In experiments on Pb2Nb2O3(SeO3)4 (monoclinic), the band gap is 3.15 eV. At the an optimally tuned hybrid with spin-orbit coupling level, Pb2Nb2O3(SeO3)4 (C2/c, No. 15) (structure relaxed at the r²SCAN level) shows a calculated energy gap of 4.48 eV. In the lab, TlInTe2 (I4/mcm) shows a band gap of 0.86 eV (indirect). According to r2SCAN meta-GGA, TlSe-type thallium indium ditelluride has a calculated energy gap of 0.90 eV. In the lab, ZnSnP2 (I-42d) shows a band gap of 1.45 eV (chalcopyrite, 300 K, direct, undoped). According to DFT (PBE), chalcopyrite zinc tin phosphide (I-42d, No. 122) has a calculated energy gap of 0.68 eV. Measurements on Rb2Cu2TiS4 (P42/mcm) find a band gap of 2.19 eV (optical absorption). According to RPBE, Rb2Cu2TiS4 (P42/mcm) has a calculated energy gap of 1.71 eV. In experiments on PbVO2(SeO3)F (orthorhombic), the band gap is 2.69 eV. At the LC-ωPBE level, PbVO2(SeO3)F (Pbca) (on the r2SCAN structure) shows a calculated energy gap of 9.30 eV. According to B3LYP, blue vitriol (CuSO4·5H2O) has a calculated energy gap of 4.07 eV. Experiment gives CdSnP2 (I-42d) a band gap of 1.15 eV (chalcopyrite). According to G0W0 from r²SCAN, plus r²SCAN's shift by spin-orbit coupling, cadmium tin phosphide chalcopyrite (using the r2SCAN-rVV10 relaxed structure) has a calculated energy gap of 1.16 eV. Measurements on BiSCl (Pnma) find a band gap of 1.89 eV (SbSI type). According to HSE06 hybrid DFT, demicheleite-(Cl) (bismuth sulfochloride) (Pnma, No. 62) has a calculated energy gap of 2.80 eV. Measurements on Tl2S (R3) find a band gap of 1.12 eV (anti-CdI2-type superstructure, optical absorption). According to r²SCANh, Tl2S (R3) (on the r2SCAN+rVV10 structure) has a calculated energy gap of 1.56 eV. In experiments on AgGaSe2 (I-42d), the band gap is 1.7 eV (optical absorption edge). At the HSE06 hybrid DFT level, chalcopyrite silver gallium selenide (structure relaxed at the r²SCAN level) shows a calculated energy gap of 1.38 eV. Measurements on Cs2CdGe3S8 (P212121) find a band gap of 3.38 eV (orthorhombic). According to r2SCAN meta-GGA, Cs2CdGe3S8 (P2_12_12_1, No. 19) has a calculated energy gap of 2.78 eV. At the HSE06 hybrid DFT level, Ba3Dy2P4S16 (Pbcn) (on the r2SCAN structure) (remark: 4f levels left out) shows a calculated energy gap of 3.39 eV. According to HSE06, corrected for spin-orbit coupling, Na3WO4Cl (P4/nmm, No. 129) has a calculated energy gap of 6.26 eV. At the PBE0 level, Rb2AgVS4 (Fddd) (on the r2SCAN+rVV10 structure) shows a calculated energy gap of 3.09 eV. In experiments on ZrS2 (P-3m1), the band gap is 1.7 eV (1T). According to r²SCAN0, 1T-zirconium disulfide (P-3m1, No. 164) (using the r2SCAN-rVV10 relaxed structure) has a calculated energy gap of 2.57 eV. As measured, TlPbI3 (Cmcm) has a band gap of 2.25 eV (single crystal). According to G0W0 from r²SCAN, thallium lead iodide (Cmcm, No. 63) (using the r2SCAN-rVV10 relaxed structure) has a calculated energy gap of 3.36 eV.